Simulation summary

1. SrPd2As2 in I4/mmm: WC calculated band gap E_g 0.00 eV [experimental value: band gap 0 eV (a metal, no gap)]
2. In2NP in Pmn2_1: PBE+D3(BJ) calculated band gap E_g 0.00 eV